Calculated properties

MgScS2 in R-3m
functional: r2SCAN
mass per unit volume: 3.131 g cm⁻³
average nearest-neighbor distance: 2.594 Å
lattice constant a: 3.639 Å
c: 18.51 Å
mean distance d_avg of the 6 nearest atoms from the Mg site: 2.581 Å

BaPbSe₃ in #140
functional: r2SCAN
mass per unit volume: 5.781 g cm⁻³
average nearest-neighbor distance: 2.828 Å
lattice constant a: 7.339 Å
c: 12.40 Å
mean distance d_avg of the 6 nearest atoms from the Pb site: 3.000 Å

Y₃FeAl₅ in #189
functional: PBEsol
remark: not the ground state
mass per unit volume: 4.290 g cm⁻³
average nearest-neighbor distance: 2.719 Å
lattice constant a: 6.910 Å
c: 4.282 Å
d_avg (Al site to first-shell neighbours): 2.962 Å

CClN in #59
functional: HSE06+D3
mass per unit volume: 1.582 g cm⁻³
average nearest-neighbor distance: 1.306 Å
lattice constant a: 3.982 Å
unit-cell parameter b: 5.711 Å
c: 5.674 Å
d_avg (Cl site to first-shell neighbours): 1.605 Å
experimental value: a = 3.977, b = 5.684, c = 5.74 Å (diffraction, on the paper's own axes)

Ta₈Re in #139
functional: PBEsol
mass per unit volume: 17.50 g cm⁻³
average nearest-neighbor distance: 2.789 Å
lattice constant a: 9.796 Å
c: 3.231 Å
d_avg (Ta site to first-shell neighbours): 2.938 Å

Ba₆MgCu in #139
functional: r2SCAN
mass per unit volume: 3.745 g cm⁻³
average nearest-neighbor distance: 3.755 Å
lattice constant a: 6.008 Å
c: 22.40 Å
mean distance d_avg of the 8 nearest atoms from the Cu site: 3.589 Å

In₆GaAs₇ in #146
functional: r2SCAN
mass per unit volume: 5.517 g cm⁻³
average nearest-neighbor distance: 2.577 Å
lattice constant a: 11.30 Å
c: 10.47 Å
mean distance d_avg of the 4 nearest atoms from the As site: 2.618 Å

UAuCu₄ in #216, uniaxial strain ε = +2.4% along [001]
functional: PBEsol
remark: not the ground state
mass per unit volume: 13.15 g cm⁻³
average nearest-neighbor distance: 2.588 Å
minimum first-shell distance around U: 2.902 Å
first-shell U bond distance (max.): 3.047 Å
avg. transverse strain εT: -0.774 %

Ga4Sb3As7 in R3
functional: r2SCAN
mass per unit volume: 5.311 g cm⁻³
average nearest-neighbor distance: 2.496 Å
lattice constant a: 10.46 Å
c: 11.58 Å
mean distance d_avg of the 4 nearest atoms from the Sb site: 2.801 Å

Ga3Al3P4N2 in P3m1
functional: HSE06
mass per unit volume: 3.615 g cm⁻³
average nearest-neighbor distance: 2.152 Å
lattice constant a: 3.609 Å
c: 18.00 Å
mean distance d_avg of the 4 nearest atoms from the N site: 2.096 Å

HfCo₃B₂ in #191
functional: r2SCAN
mass per unit volume: 10.40 g cm⁻³
average nearest-neighbor distance: 2.169 Å
lattice constant a: 4.793 Å
c: 3.024 Å
mean distance d_avg of the 20 nearest atoms from the Hf site: 2.833 Å
experimental value: a = 4.84, c = 3.036 Å (diffraction)

Nb2PtNi in P21/m
functional: r2SCAN
mass per unit volume: 11.97 g cm⁻³
average nearest-neighbor distance: 2.676 Å
lattice constant a: 4.962 Å
unit-cell parameter b: 4.530 Å
c: 5.439 Å
β (conventional cell): 93.72 °

Rb₃K₂CuAsP in #166, R3̄m ordering, 0% unlike pairs
functional: HSE06
mass per unit volume: 3.231 g cm⁻³
average nearest-neighbor distance: 3.027 Å
lattice constant a: 5.815 Å
c: 53.09 Å

CrBiSe2 in R-3m
functional: r2SCAN
mass per unit volume: 7.026 g cm⁻³
average nearest-neighbor distance: 2.616 Å
lattice constant a: 3.651 Å
c: 25.74 Å
mean distance d_avg of the 3 nearest atoms from the Se site: 2.516 Å

MgLu₂B₆ in #191, P6/mmm ordering, 33% unlike pairs
functional: r2SCAN
mass per unit volume: 7.599 g cm⁻³
average nearest-neighbor distance: 2.087 Å
lattice constant a: 5.518 Å
c: 7.279 Å

Rb₃NiH₆ in #225
functional: PBEsol
mass per unit volume: 3.403 g cm⁻³
average nearest-neighbor distance: 1.984 Å
lattice constant a: 8.559 Å
mean distance d_avg of the 6 nearest atoms from the Ni site: 1.567 Å

Mg₂Pb₂Zn₃S₇ in #8
functional: r2SCAN
mass per unit volume: 4.419 g cm⁻³
average nearest-neighbor distance: 2.412 Å
lattice constant a: 29.00 Å
unit-cell parameter b: 3.957 Å
c: 5.895 Å
β (conventional cell): 101.0 °

FeO in P63/mmc
functional: PBEsol
remark: doubtful
mass per unit volume: 5.374 g cm⁻³
lattice constant a: 3.482 Å
mean distance d_avg of the 4 nearest atoms from the Fe site: 2.036 Å
experimental value: FeO (wüstite, NaCl type, Fm-3m): density 5.7 g/cm³ (iron-deficient Fe1-xO)

Zr₃CP in #63
functional: r2SCAN
mass per unit volume: 6.313 g cm⁻³
average nearest-neighbor distance: 2.376 Å
lattice constant a: 3.478 Å
unit-cell parameter b: 11.05 Å
c: 8.672 Å
mean distance d_avg of the 2 nearest atoms from the Zr site: 2.314 Å

WRuCoAl₉ in #146
functional: PBEsol
mass per unit volume: 5.640 g cm⁻³
average nearest-neighbor distance: 2.583 Å
lattice constant a: 4.854 Å
c: 25.39 Å
mean distance d_avg of the 12 nearest atoms from the W site: 2.767 Å

TiTaRh₅Pt in #25
functional: r2SCAN
mass per unit volume: 13.58 g cm⁻³
average nearest-neighbor distance: 2.708 Å
lattice constant a: 3.836 Å
unit-cell parameter b: 3.868 Å
c: 7.735 Å
mean distance d_avg of the 12 nearest atoms from the Rh site: 2.725 Å

MgAl₂SnO₆ in #164
functional: r2SCAN
mass per unit volume: 4.318 g cm⁻³
average nearest-neighbor distance: 1.877 Å
lattice constant a: 3.083 Å
c: 13.69 Å
mean distance d_avg of the 6 nearest atoms from the Sn site: 2.062 Å

HfH₂Te₂ in #12
functional: r2SCAN+D3(BJ)
mass per unit volume: 5.793 g cm⁻³
average nearest-neighbor distance: 2.026 Å
lattice constant a: 6.876 Å
unit-cell parameter b: 3.972 Å
β (conventional cell): 90.53 °
mean distance d_avg of the 3 nearest atoms from the Te site: 2.880 Å

Yb₃InC in #221
functional: r2SCAN
mass per unit volume: 8.701 g cm⁻³

CaLa₂O₄ in #227
functional: HSE06
mass per unit volume: 4.881 g cm⁻³
average nearest-neighbor distance: 2.389 Å
lattice constant a: 10.13 Å
mean distance d_avg of the 6 nearest atoms from the La site: 2.434 Å

EuMg₂Au₂ in #139
functional: PBEsol
mass per unit volume: 8.903 g cm⁻³
average nearest-neighbor distance: 2.845 Å
lattice constant a: 4.217 Å
c: 12.47 Å
mean distance d_avg of the 16 nearest atoms from the Eu site: 3.524 Å

Sn₃Zr₂SSe₉ in #156
functional: r2SCAN+D3(BJ)
mass per unit volume: 5.538 g cm⁻³
average nearest-neighbor distance: 2.686 Å
lattice constant a: 3.793 Å
c: 30.83 Å
mean distance d_avg of the 6 nearest atoms from the Sn site: 2.687 Å

YNi₄Cd in #216, -1% isotropic strain within the (001) plane
functional: r2SCAN
mass per unit volume: 8.643 g cm⁻³
average nearest-neighbor distance: 2.565 Å
minimum first-shell distance around Y: 2.870 Å
first-shell Y bond distance (max.): 3.008 Å
relative change in the (001) interplanar spacing: 0.972 %

Sc4AsTe2Se in I4/mmm
functional: r2SCAN
mass per unit volume: 5.234 g cm⁻³
average nearest-neighbor distance: 2.756 Å
lattice constant a: 5.667 Å
c: 11.64 Å
mean distance d_avg of the 6 nearest atoms from the As site: 2.761 Å

cubic In₂Ge₂O₇, uniaxial strain ε = -1.2% along [110]
functional: HSE06
mass per unit volume: 7.061 g cm⁻³
average nearest-neighbor distance: 1.935 Å
minimum first-shell distance around Ge: 1.858 Å
first-shell Ge bond distance (max.): 1.895 Å
avg. transverse strain εT: 0.412 %

SnGe4C7 in P3m1
functional: r2SCAN
mass per unit volume: 5.856 g cm⁻³
average nearest-neighbor distance: 1.824 Å
lattice constant a: 2.782 Å
c: 20.87 Å
mean distance d_avg of the 4 nearest atoms from the C site: 1.757 Å

Ni₂SnBi in #156
functional: r2SCAN
mass per unit volume: 10.22 g cm⁻³
average nearest-neighbor distance: 2.592 Å
lattice constant a: 4.022 Å
c: 20.64 Å
mean distance d_avg of the 8 nearest atoms from the Ni site: 2.638 Å